{"compound": "CaHfN₂O₈", "space_group": "P3̄, No. 147", "system": "lattice fixed to that of SrHfN₂O₈", "method": "DD-r²SCANH", "calculated smallest valence-to-conduction band gap at the same k-point [eV]": 7.234}
{"compound": "C₆H₉N₃S₂", "space_group": "P2₁, No. 4", "system": "-3% biaxial strain parallel to (001)", "method": "DD-r²SCANH", "calculated smallest valence-to-conduction band gap at the same k-point [eV]": 3.866}
{"compound": "Ag₃GeF₇", "space_group": "R3m, No. 160", "method": "HSE", "calculated smallest valence-to-conduction band gap at the same k-point [eV]": 2.807, "median of the optical transition energies [eV]": 11.88}
{"compound": "LiSb3O4Cl2", "space_group": "Amm2", "method": "PBEsol+D3(BJ)", "calculated smallest valence-to-conduction band gap at the same k-point [eV]": 2.501}
{"compound": "RuBi4Br2", "space_group": "I4/m", "method": "BEEF-vdW", "calculated smallest valence-to-conduction band gap at the same k-point [eV]": 0.640}
{"compound": "Ge2H12B2N2", "space_group": "P21/c", "system": "at 4 GPa", "method": "LDA", "calculated smallest valence-to-conduction band gap at the same k-point [eV]": 3.314}
{"compound": "Se₃Te₂", "space_group": "Cc, No. 9", "expt.": "Te0.4Se0.6 (alloy, P3121): band gap 1.25 eV (film, transmittance and reflectance)", "method": "LDA", "calculated smallest valence-to-conduction band gap at the same k-point [eV]": 0.771}
{"compound": "Al₆N₅P", "space_group": "R3, No. 146", "method": "LDA", "calculated smallest valence-to-conduction band gap at the same k-point [eV]": 2.628}
{"compound": "Ba₂HfGeO₆", "space_group": "P4/mmm, No. 123", "system": "uniaxially strained by +2% along [100]", "method": "LDA", "calculated smallest valence-to-conduction band gap at the same k-point [eV]": 1.938}
{"compound": "MgBeSi2As4", "space_group": "I-4", "system": "-1% biaxial strain in the (001) plane", "method": "MN15", "calculated smallest valence-to-conduction band gap at the same k-point [eV]": 2.987, "energy difference ΔE with respect to the unstrained lattice [meV atom⁻¹]": 1.574, "half-trace of the in-plane stress tensor (compression negative) [GPa]": -1.118}
{"compound": "CaO2", "space_group": "I4/mmm", "method": "HSE", "calculated smallest valence-to-conduction band gap at the same k-point [eV]": 5.092}
{"compound": "Bi₃GaS₃Te₃", "space_group": "Pm, No. 6", "method": "GW (G0W0@r²SCAN)", "calculated smallest valence-to-conduction band gap at the same k-point [eV]": 1.244, "median of the optical transition energies [eV]": 3.568}
{"compound": "In₂ScN₃", "space_group": "P3m1, No. 156", "method": "r²SCAN0", "calculated smallest valence-to-conduction band gap at the same k-point [eV]": 2.547}
{"compound": "foordite (tin niobate)", "system": "+4.5% biaxial strain parallel to (001)", "method": "HSE", "calculated smallest valence-to-conduction band gap at the same k-point [eV]": 2.871}
{"compound": "In6TeSe2S3", "space_group": "P3m1", "system": "-3% uniaxial strain along [11-20], other dimensions held", "method": "revPBE0", "remark": "doubtful", "calculated smallest valence-to-conduction band gap at the same k-point [eV]": 1.223}
{"compound": "BaSbSe₂F", "space_group": "P2₁/c, No. 14", "method": "TASK", "calculated smallest valence-to-conduction band gap at the same k-point [eV]": 2.235}
{"compound": "ordered GaSe₀.₇₅S₀.₂₅", "space_group": "P6₃mc, No. 186", "system": "uniaxially strained by +2.4% along [11̄00]", "method": "EV93", "calculated smallest valence-to-conduction band gap at the same k-point [eV]": 1.377}
{"compound": "BScN2", "space_group": "P-3m1", "method": "r²SCANh", "calculated smallest valence-to-conduction band gap at the same k-point [eV]": 1.056}
{"compound": "wurtzite-derived Mg₂SbN₃", "method": "GW (G0W0@PBEsol)", "calculated smallest valence-to-conduction band gap at the same k-point [eV]": 2.653}
{"compound": "Rb₄O₈ICl₃", "space_group": "Imm2, No. 44", "method": "r²SCAN", "calculated smallest valence-to-conduction band gap at the same k-point [eV]": 1.935}
{"compound": "KMg₄PAs₂", "space_group": "P4/mmm, No. 123", "system": "under an applied pressure of 3 GPa", "method": "GW (G0W0@r²SCAN)", "calculated smallest valence-to-conduction band gap at the same k-point [eV]": 1.969}
{"compound": "C5H10N2O2", "space_group": "C2/c", "method": "HSE06+D3", "calculated smallest valence-to-conduction band gap at the same k-point [eV]": 6.894}
{"compound": "PbSrPBr", "space_group": "R3m", "system": "+1.5% uniaxial strain along [1-100]", "method": "DD-r²SCANH", "calculated smallest valence-to-conduction band gap at the same k-point [eV]": 2.234}
{"compound": "LiLuS₂", "space_group": "R3̄m, No. 166", "method": "r²SCAN", "calculated smallest valence-to-conduction band gap at the same k-point [eV]": 3.580}
{"compound": "Cs3AsO4", "space_group": "Imm2", "method": "BEEF-vdW", "calculated smallest valence-to-conduction band gap at the same k-point [eV]": 3.281}
{"compound": "CsCdN₃O₆", "space_group": "R3, No. 146", "method": "r²SCAN", "calculated smallest valence-to-conduction band gap at the same k-point [eV]": 2.766}
{"compound": "KAgHgS₂", "space_group": "C2/m, No. 12", "method": "LDA", "calculated smallest valence-to-conduction band gap at the same k-point [eV]": 0.305}
{"compound": "Ag₃AsS₄ (silver thioarsenate)", "space_group": "Pmn2₁, No. 31", "system": "+2% biaxial (100) strain at constant perpendicular cell length", "method": "r²SCAN+D4", "calculated smallest valence-to-conduction band gap at the same k-point [eV]": 0.820}
{"compound": "Mg₂LiAlTe₄", "space_group": "I4̄2m, No. 121", "method": "DD-r²SCANH", "calculated smallest valence-to-conduction band gap at the same k-point [eV]": 3.816}
{"compound": "Sr₆Ca₆SnSi₅", "space_group": "P6̄, No. 174", "system": "+1.5% biaxial (0001) strain at constant perpendicular cell length", "method": "HSE", "calculated smallest valence-to-conduction band gap at the same k-point [eV]": 0.362}
{"compound": "Sn3S4Se2", "system": "sheet, +1.5% biaxial strain in its plane", "method": "WC", "calculated smallest valence-to-conduction band gap at the same k-point [eV]": 1.018}
{"compound": "BiAsSe₂Te", "space_group": "R3̄m, No. 166", "system": "lattice fixed to that of BiSbSe₂Te", "method": "optB86b-vdW", "calculated smallest valence-to-conduction band gap at the same k-point [eV]": 0.438}